crystal & symmetry & observed & theory & remark & energy of formation [eV per atom] \\
\hline
Zr2ZnAl3 & R-3m & - & PET-MAD-S 1.6 (machine-learned potential) & - & -0.59 \\
CdBa₄Te₅ & I4/mmm & - & HSE06 & - & -1.64 \\
RhCa₂Si & Amm2 & - & PBEsol & - & -0.57 \\
BTeF & R3m & - & LDA & doubtful: it includes the strain energy of another functional's geometry & -1.10 \\
Zn₃CdS₄ & Amm2 & - & r2SCAN & - & -0.93 \\
Zn₂Pb₂Se₃Te & C2 & - & r2SCAN & - & -0.55 \\
BSe & R3̄m & - & r2SCAN+rVV10 & - & -0.22 \\
NbNi & P4/mmm & Nb6.5Ni6.5 (alloy, R-3m): formation enthalpy -293.8 kJ/mol (calorimetry) & RPA@PBEsol & doubtful: it includes the strain energy of another functional's geometry & -0.14 \\
AlIn₆As₇ & I4̄m2 & - & r2SCAN & - & -0.42 \\
Al₉Y₂Sr & R3̄m & - & r2SCAN & - & -0.38 \\
SnSi₄C₅ & Imm2 & - & r2SCAN & - & -0.09 \\
TiOs2Sn & Fm-3m & - & HSE06 & - & -0.46 \\
Ag₃CaB & P6̄m2 & - & HSE06 & doubtful: it includes the strain energy of another functional's geometry & 0.36 \\
AgNiGaAl & P4mm & - & SCAN & - & -0.29 \\
Ga₂CaSiP₃N & Cm & - & OFR2 & - & -0.54 \\
ScPdNiIn & F-43m & - & BLYP & - & -0.56 \\
AlInBSb₃ & Pmn2₁ & - & LDA & - & 0.17 \\
ZnCuMg & I4mm & - & HSE06 & doubtful: it includes the strain energy of another functional's geometry & -0.10 \\
AlInHf₂C & P4/mmm & - & HSE06 & doubtful: it includes the strain energy of another functional's geometry & -0.31 \\
Ru₂CaSb₂ & I4/mmm & - & revTPSS & - & -0.37 \\
FeInCaF₆ & P3m1 & - & r2SCAN & - & -2.83 \\
PbRaSe₂ & R3̄m & - & SOGGA & - & -1.15 \\
polar orthorhombic HfO₂ & Pca2₁ & HfO2 (phase not stated): formation enthalpy -3.849 eV/atom (298 K) & LDA & - & -4.02 \\
TiSTe & P6̄m2 & - & r2SCAN+rVV10 & - & -1.01 \\